Compound  Symmetry  System  Functional  Remark  Result  measured
H2CuSiO4  #6  -  PBEsol  -  hole mass (harmonic mean over directions) 1.698 m_e; largest spin moment on one atom 0.592 μB  -
Nb2InScO8  #3  -  PBEsol  -  mean electron mass 1.81 m_e  -
Sn2CuAuAg4  #38  -  PBEsol  -  density of states within about 0.2 eV of the Fermi level 0.269 states/eV per atom  -
α-GeSe  -  -  LDA  doubtful: it includes the strain energy of another functional's geometry  energy relative to the rocksalt structure 18.36 meV/atom  -
rutile SnO2  P42/mnm  -  PBEsol  without LO-TO splitting  top optical phonon 737 cm-1  highest zone-centre phonon = 776 cm⁻¹ (rutile, single crystal, B2g, Raman)
TiZr2HfS8  #156  -  LDA  doubtful: it includes the strain energy of another functional's geometry  energy of formation -1.61 eV/atom  -
NaMoSO  R3m  -  PET-OMAD-S (machine-learned potential)  -  bulk modulus 98 GPa  -
R8 Sn  #148  -  revPBE+D3(BJ)  -  density of states within about 0.2 eV of the Fermi level 0.200 states/eV per atom  -
AgY  Pm-3m  -  PBEsol+SOC  -  density of states within about 0.2 eV of the Fermi level 0.654 states/eV per atom; mean Fermi velocity 5.362 10⁵ m/s  -
Sn5SSe5Te4  #156  -  PBE  doubtful: the average over energy may be far from the value at the Fermi level itself, and can even change the other way  density of states within about 0.4 eV of the Fermi level 0.371 states/eV per atom  -
GaSc2YN4  #139  -  r2SCAN+SOC  doubtful: it includes the strain energy of another functional's geometry  energy of formation -1.51 eV/atom  -
Ni4Ti4Ge7  I4/mmm  -  PBE  -  net moment 0.00 μB/atom  -
AgCrSeTe  R3m  +3% biaxial strain in the (0001) plane, other dimensions held  PBEsol  -  net moment 0.75 μB/atom  -
ordered Cd0.25Zn0.75O  #38  -  PBE  -  energy of formation -1.29 eV/atom  -
Ta2HfMgO8  #3  -  HSE06  -  calculated band gap 5.62 eV  -
MgCdSn2O6  R3  +1.5% uniaxial strain along [0001]  r2SCAN  -  lattice constant a 5.378 Å; lattice constant c 14.65 Å; density 6.384 g/cm³; mean distance to the nearest neighbour 2.071 Å; shortest distance from O to its first shell of neighbours 2.043 Å; longest distance from O to its first shell of neighbours 2.215 Å  -
perovskite KMgF3  Pm-3m  -  PBEsol  -  bulk modulus 71 GPa  bulk modulus = 75.11 GPa (cubic perovskite, 293 K, adiabatic, from single-crystal elastic constants, ultrasonic pulse)
half-Heusler CoTiSb  -  pressure: 2 GPa  PBEsol  doubtful  hole mass (harmonic mean over directions) 0.759 m_e  CoTiSb (half-Heusler C1b, F-43m) at ambient pressure: hole mass = 0.59 m_e (single crystal, light holes, ARPES)
YSc4AlN6  Cm  -  r2SCAN  -  energy of formation -1.92 eV/atom  -
ordered W0.5Mo0.5O3  #12  -  PBE  -  shortest distance from W to another atom 1.918 Å  -
ordered AlP0.5Sb0.5  #160  pressure: 4 GPa  PBEsol  -  lowest optical phonon at the zone centre (negative if imaginary) 59.98 cm⁻¹  -
MgZn3O4  P3m1  +1% biaxial strain in the (0001) plane  PBE  -  lattice constant a 3.326 Å; lattice constant c 10.42 Å; density 4.734 g/cm³; mean distance to the nearest neighbour 2.007 Å; shortest distance from Mg to its first shell of neighbours 1.996 Å; longest distance from Mg to its first shell of neighbours 2.004 Å  -
Sn2CaPbO6  #123  -  r2SCAN  -  energy of formation -1.94 eV/atom  -
TaBiTe4  #187  -  PBEsol  -  calculated band gap 0.00 eV  -
Al2Ta3Ti3C4  #156  -  SevenNet-l3i5 (machine-learned potential)  -  energy of formation -0.75 eV/atom  -
ReNbW2S8  #156  -  PBEsol  -  net moment 0.03 μB/atom  -
ordered Ge1.5Si1.5N4  #174  -3% biaxial strain parallel to (0001), zero out-of-plane strain  HSE06@PBE  -  calculated smallest direct gap 5.227 eV  -
TiSSe  -  sheet  r2SCAN  -  work function 5.49 eV  -
SrNi2Ag3  P6/mmm  -  r2SCAN  doubtful  density of states within about 0.2 eV of the Fermi level 0.498 states/eV per atom  -
AlGaHg2S4  #82  -  MACE-MPA-0 (machine-learned potential)  doubtful: it relaxed to a cell whose proportions differ from the given one's by over 8%  volume 25.0 Å³/atom  -
AlScLu2O6  #123  -  PBE  -  volume 11.4 Å³/atom  -
MnNaKO2  #66  -  PBE+U  -  lattice constant a 9.458 Å; lattice constant b 9.831 Å; lattice constant c 7.034 Å  -